DFT results

C4F12O5Sb2 (C2/c), at 4 GPa by r²SCAN+D4 => volume 12 Å³/atom; vs experiment: C4F12O5Sb2 (C2/c) at ambient pressure: volume 14.76 Å³/atom (diffraction)
CoPt9W2 (P4/mmm) by PBEsol+SOC => calculated band gap 0.0 eV
SiN2 (Pa-3) by HSE06 => mean electron mass 0.60 m_e
B2GaLuO6 (R-3) by r2SCAN => hole mass (harmonic mean over directions) 1.824 m_e
Al5Fe6Mn (Cmmm) by PBEsol => lattice constant a 4.000 Å, lattice constant b 12.00 Å, lattice constant c 5.651 Å, density 6.429 g/cm³, mean distance to the nearest neighbour 2.429 Å, shortest distance from Mn to its first shell of neighbours 2.422 Å
Ti8AgPdZn2 (I4/mmm), +0.5% uniaxial strain along [001] by PBEsol => volume 16 Å³/atom
Al2Ga2PAs3 (F-43m) by revTPSS => calculated smallest direct gap 1.289 eV
MoNb2O10W (P-4m2) by HSE06 => density of states within about 0.4 eV of the Fermi level 0.220 states/eV per atom